Ga2AlN3 (P63mc, #186), under +2.25% shear between [0001] and [11-20]; DFT-PBEsol (remark: without LO-TO splitting); highest phonon wavenumber at q = 0 (without LO–TO splitting) 801 1/cm
RbBiSe2 (R-3m, #166); MACE-MPA-0 (machine-learned potential) (remark: without LO-TO splitting); highest phonon wavenumber at q = 0 (without LO–TO splitting) 170 1/cm
SnGeO4 (Cmmm, #65), +4.5% axial strain along [100] at fixed cross-section; DFT (LDA) (remark: without LO-TO splitting); highest phonon wavenumber at q = 0 (without LO–TO splitting) 763 1/cm
molybdomenite (PbSeO3), (001) in-plane biaxial strain of -1.6%; rVV10 (remark: without LO-TO splitting); highest phonon wavenumber at q = 0 (without LO–TO splitting) 730 1/cm
SiTi (Fm-3m, #225), (001) in-plane biaxial strain of -1%; PET-MAD-S 1.6 (machine-learned potential) (remark: without LO-TO splitting); highest phonon wavenumber at q = 0 (without LO–TO splitting) 440 1/cm
LiCdPtSn (F-43m, #216); DFT (LDA) (remark: without LO-TO splitting); highest phonon wavenumber at q = 0 (without LO–TO splitting) 320 1/cm
Fe2PtNi (R3m); MACE-MPA-0 (machine-learned potential) (remark: without LO-TO splitting); highest phonon wavenumber at q = 0 (without LO–TO splitting) 241 1/cm
WMoS3Te (P3m1, #156), (0001) in-plane biaxial strain of +1.5%; PBE+D3(BJ) (remark: without LO-TO splitting); highest phonon wavenumber at q = 0 (without LO–TO splitting) 441 1/cm
rock-salt VC, (001) in-plane biaxial strain of -1%; DFT-PBEsol (remark: without LO-TO splitting); highest phonon wavenumber at q = 0 (without LO–TO splitting) 606 1/cm
Al3In (I4/mmm, #139), (001) in-plane biaxial strain of +1%; DFT-PBEsol (remark: doubtful: the k-mesh, or the interpolation on it, may be too coarse; without LO-TO splitting); highest phonon wavenumber at q = 0 (without LO–TO splitting) 256 1/cm
3R-MoS2 (R3m), +0.75% biaxial strain in the (0001) plane; SevenNet-l3i5+D3(BJ) (machine-learned potential) (remark: without LO-TO splitting); highest phonon wavenumber at q = 0 (without LO–TO splitting) 456 1/cm [experiment: unstrained MoS2 (P63/mmc): highest zone-centre phonon 470 cm⁻¹ (300 K, infrared reflectivity)]
CoCu3 (Pm-3m, #221); DFT-PBE (remark: without LO-TO splitting); highest phonon wavenumber at q = 0 (without LO–TO splitting) 245 1/cm
La3C2I (P-3m1, #164); DFT-PBE (remark: without LO-TO splitting); highest phonon wavenumber at q = 0 (without LO–TO splitting) 440 1/cm
B2 RuTi (Pm-3m); DFT-PBEsol (remark: without LO-TO splitting); highest phonon wavenumber at q = 0 (without LO–TO splitting) 232 1/cm
wurtzite BeSe, (0001) in-plane biaxial strain of +1.5%; DFT-PBEsol (remark: without LO-TO splitting); highest phonon wavenumber at q = 0 (without LO–TO splitting) 553 1/cm [experiment: BeSe (F-43m): highest zone-centre phonon 501 cm⁻¹ (film, Raman scattering)]
NiZnSn2 (P-3m1, #164), at 7.5 GPa; DFT (LDA) (remark: without LO-TO splitting); highest phonon wavenumber at q = 0 (without LO–TO splitting) 281 1/cm
ScAlN2 (C2/m, #12), -1% [001] uniaxial strain; DFT-PBEsol (remark: without LO-TO splitting); highest phonon wavenumber at q = 0 (without LO–TO splitting) 718 1/cm
ScAlO3 (R-3c, #167); DFT-PBE (remark: without LO-TO splitting); highest phonon wavenumber at q = 0 (without LO–TO splitting) 726 1/cm
CaCuGeSe3 (P-6, #174); PET-OMat-S (machine-learned potential) (remark: without LO-TO splitting); highest phonon wavenumber at q = 0 (without LO–TO splitting) 243 1/cm
WC-type TaN, biaxially strained by +3% in the (0001) plane, cell otherwise fixed; DFT-PBE (remark: without LO-TO splitting); highest phonon wavenumber at q = 0 (without LO–TO splitting) 472 1/cm
CoAu2InSb (P3m1, #156); SevenNet-l3i5 (machine-learned potential) (remark: without LO-TO splitting); highest phonon wavenumber at q = 0 (without LO–TO splitting) 166 1/cm
CsCrBr3 (C2/m, #12); MACE-MPA-0 (machine-learned potential) (remark: without LO-TO splitting); highest phonon wavenumber at q = 0 (without LO–TO splitting) 250 1/cm
TiSiO4 (P-421m, #113); SevenNet-0 (machine-learned potential) (remark: without LO-TO splitting); highest phonon wavenumber at q = 0 (without LO–TO splitting) 852 1/cm
ScGaN2 (P3m1, #156); PET-OMat-S (machine-learned potential) (remark: without LO-TO splitting); highest phonon wavenumber at q = 0 (without LO–TO splitting) 610 1/cm